Simulation summary

| crystal | symmetry | case | observed | theory | remark | result |
|---|---|---|---|---|---|---|
| SrF2 | P42/mnm | - | - | HSE06 | - | computed energy gap 8.38 eV |
| PtI<sub>3</sub>Cl | Cc | - | - | r2SCAN+rVV10 | - | volume 32.4 Å^3/atom |
| Tl<sub>2</sub>Au<sub>4</sub>S<sub>3</sub> | Pmmn | - | - | r2SCAN | - | total magnetic moment per atom 0.00 Bohr magnetons per atom |
| ordered Cs<sub>0.5</sub>Rb<sub>0.5</sub>I | R-3m | - | - | r2SCAN+rVV10 | - | volume 52.5 Å^3/atom |
| MgV<sub>3</sub>O<sub>4</sub> | Pmmm | - | - | r2SCAN+U | - | maximum local magnetic moment 2.19 Bohr magnetons; magnetisation μ<sub>0M</sub> 0.00 T; energy of the lowest non-ferromagnetic order relative to the ferromagnetic state -282 meV per magnetic atom |
| CdTe | Pm-3n | - | CdTe (F-43m): volume = 34.01 Å³/atom (diffraction) | r2SCAN+rVV10 | - | volume 43.3 Å^3/atom |
| LiV<sub>2</sub>O<sub>4</sub> | Cm | - | LiV2O4 (Fd-3m): volume = 10.00 Å³/atom (295 K, diffraction) | r2SCAN+U | - | volume 10.0 Å^3/atom |
| KAlGeO4 | P63 | - | - | HSE06 | - | computed minimum direct band gap 5.80 eV |
| Ag<sub>2</sub>RuOsO<sub>6</sub> | Imma | - | - | r2SCAN | - | maximum local magnetic moment 1.22 Bohr magnetons; magnetisation μ<sub>0M</sub> 0.01 T; magnitude of the spin polarization at the Fermi level 72 % |
| ThCo<sub>2</sub>Zn<sub>2</sub> | I4/mmm | - | - | r2SCAN | - | formation energy from the elements -0.13 eV per atom |
| Ga2Al4O9 | P-3c1 | - | - | DD-r2SCANH with spin-orbit coupling | - | computed energy gap 8.26 eV |
| hexagonal ReB<sub>2</sub> | P6<sub>3</sub>/mmc | - | volume = 9.08 Å³/atom (diffraction) | PBE | - | volume 9.2 Å^3/atom |
| Sr<sub>2</sub>OTe | P3<sub>1</sub>21 | - | - | HSE06 | - | total magnetic moment per atom 0.00 Bohr magnetons per atom |
| Ba<sub>3</sub>ZnAl<sub>2</sub>Si<sub>3</sub> | P-62m | - | - | r2SCAN | - | total magnetic moment per atom 0.06 Bohr magnetons per atom |
| Re<sub>5</sub>Os<sub>3</sub>Pd<sub>4</sub> | R3m | - | - | r2SCAN | - | formation energy from the elements -0.05 eV per atom |
| Ba2CuZn2As3 | P63/mmc | - | - | HSE06 | - | formation energy from the elements -0.83 eV per atom |
| Ba<sub>8</sub>Ni | P-6m2 | - | - | r2SCAN | - | density ρ 3.65 g/cm³; cohesive energy of the solid 2.34 eV per atom; total density of states (TDOS) at E<sub>F</sub> 0.73 per eV per atom |
| ZrAl<sub>4</sub>C<sub>4</sub> | P-3m1 | - | - | r2SCAN | - | formation energy from the elements -0.39 eV per atom |
| ZnAsO<sub>2</sub>Br | P1 | - | - | HSE06+D3 | - | formation energy from the elements -1.20 eV per atom |
| TlLaO<sub>2</sub>Cl<sub>2</sub> | P4mm | - | - | r2SCAN+rVV10 | - | O p character of the valence band edge 74 % |
| BaLa2Ni2O7 | I4/mmm | - | - | r2SCAN+rVV10 | the magnetic order is undecided | total magnetic moment per atom 0.17 Bohr magnetons per atom |
| Nb<sub>2</sub>MoO<sub>8</sub> | Cm | no spin | - | r2SCAN | - | density ρ 4.41 g/cm³; cohesive energy of the solid 6.32 eV per atom |
| Co2TeO6 | P21/c | - | - | r2SCAN+U+rVV10 | - | volume 10.6 Å^3/atom |
| LaVO<sub>2</sub>N | C2 | - | - | r2SCAN | - | volume 11.7 Å^3/atom |